Computed values

At the optB86b-vdW level, ε-FeSi in P213 shows a computed lowest direct bandgap of 0.170 eV. As measured, FeSi (P213) has a smallest direct gap of 0.08 eV (single crystal, 4.2 K, infrared reflectivity and THz spectroscopy).
According to PBE+D3(BJ), BiSbSTe2 in R3m has a computed lowest direct bandgap of 0.345 eV.